When spinel-type Al2HgSe4 is calculated with r²SCAN (remark: without LO-TO splitting), the maximum zone-center phonon frequency (no LO-TO splitting) is 371 cm^-1.
We ran r2SCAN+rVV10 on AlIn4AgTe8 [P-42m] and found that its Te c-axis RMS displacement at 298 K is 0.124 Å and its square root of the mean-square displacement (MSD) of Te along an axis normal to c at 298 K is 0.132 Å.
When conduction-band electrons in NaKO [P4/nmm] is calculated with HSE06 + SOC, the maximum PF/τ at room temperature is 2.6 ×10¹⁰ W/(m K² s), the maximum PF/τ at 600 K is 7.1 ×10¹⁰ W/(m K² s) and the maximum PF/τ at 900 K is 13 ×10¹⁰ W/(m K² s).
We ran HSE06 on SnP2S6 [R3] and found that its optical permittivity ε_opt is 5.84, its refr. index is 2.42, its optical birefringence is 0.440, its sub-gap reflectivity R is 0.172 and its electronic polarizability αe is 30.0 Å³ per formula unit. In experiments on it, the electronic permittivity is 4.551 (single crystal, along c, constant term A).
We ran r²SCAN on RuMgLaSrO6 [Pc] (300 K) and found that its ω at 50% κph accumulation (100 nm grains) is 62 cm^-1 and its ω at 90% κph accumulation (100 nm grains) is 301 cm^-1.
We ran r²SCAN on Ba2SrUO6 [R-3] (remark: has imaginary modes) and found that its highest LO frequency of the IR-active modes is 644 cm^-1.
We ran r²SCAN on Ga3Ca3SbSi2O14 [P321] and found that its powder d_eff is 0.74 pm/V, its largest second-harmonic generation d coefficient for all-parallel polarisations is 1.08 pm/V and its nonlinear optical Miller delta δM is 0.076 pm/V.
We ran r2SCAN+rVV10 on BiBa2Sb2 [Immm] (remark: has imaginary modes) and found that its softest phonon mode frequency (negative if unstable) is -28 cm^-1 and its high-frequency edge of the phonon DOS is 127 cm^-1.